First-principles data

LaTa2Fe3 in P4/mmm, spins ferromagnetic by DFT-PBEsol -> volume per atom 16 A^3/atom
Y3Sc2Ga2N7 in I4/mmm, tetragonal by DFT-PBEsol -> volume per atom 12 A^3/atom
14H-SiC in P3m1 by hybrid DFT (HSE06) -> volume per atom 10 A^3/atom [experiment: volume = 10.35 Å³/atom (diffraction)]
ordered Na0.5Li0.5CaBr3 in R3, rhombohedral by PET-OMat-S (machine-learned potential) -> volume per atom 30 A^3/atom
ScAuAl in P-62c, hexagonal, +1.6% isotropic strain within the (10-10) plane by hybrid DFT (HSE06) -> volume per atom 19 A^3/atom
Li2MgGeTe4 in I-4, tetragonal by WC -> volume per atom 31 A^3/atom
Cr3Pd7 in C2/m, monoclinic, FM spin arrangement by DFT (r2SCAN) -> volume per atom 15 A^3/atom
Nb3Si5C8 in P3m1, trigonal by DFT (r2SCAN) -> volume per atom 12 A^3/atom